DFT results

Within DFT (r2SCAN), K₂HgSe (Fm3̄m, no. 225) is found to have an atomic volume of 31.3 Å³/atom.
TiCo₂Pt (P4/mmm, no. 123) was studied in r2SCAN+rVV10 (remark: doubtful), where its atomic volume equals 12.8 Å³/atom.
Within DFT (r2SCAN), NaO3 (P21) (at 10 GPa) (remark: doubtful: the cells may differ in a second way, such as a distortion that only some of them made, so their differences needn't come from the stated change) is found to have an atomic volume of 9.8 Å³/atom. Experiment gives NaO3 (Imm2) at ambient pressure a volume of 13.33 Å³/atom (diffraction).
Within HISS+SOC, AgIn3Sb2Te2 (P-4m2) (+2% biaxial strain in the (001) plane) is found to have an atomic volume of 34.6 Å³/atom.
Within SevenNet-0 (machine-learned potential), ordered Ta₀.₅Nb₀.₅Ru₂Ir (I4/mmm, no. 139) is found to have an atomic volume of 15.0 Å³/atom.
ordered Rb₀.₅K₁.₅S (P4̄m2, no. 115) was studied in MACE-MPA-0 (machine-learned potential), where its atomic volume equals 36.5 Å³/atom.
HfTiNbAu (P4mm) was studied in SOGGA11, where its atomic volume equals 18.5 Å³/atom.
Within PET-MAD-S 1.6 (machine-learned potential), KAlSi (P6̄m2, no. 187) is found to have an atomic volume of 27.9 Å³/atom.